| Formula | System | Theory | Computed minimum direct band gap [eV] | measured |
|---|---|---|---|---|
| baddeleyite-type TaNO (001) | 10.1 Å film | HSE06@PBE | 3.138 | bulk TaNO (P21/c): smallest direct gap 2.67 eV (powder, optical) |